* scandium aluminate perovskite (space group Pnma): r2SCAN+rVV10 crystal cohesive energy 6.94 eV atom⁻¹
* Bi<sub>2</sub>Hg<sub>3</sub>S<sub>2</sub>Cl<sub>8</sub> (space group C2/m): MS2 cell volume per atom 27.2 Å³/atom [measured: volume = 26.40 Å³/atom (293 K, diffraction)]
* rubidium hexafluorozirconate (space group P-3m1): vdW-DF2 cell volume per atom 18.2 Å³/atom [measured: volume = 17.60 Å³/atom (diffraction)]
* Cr23C6 (space group Fm-3m): LAK magnetic moment per atom 0.24 μ_B/atom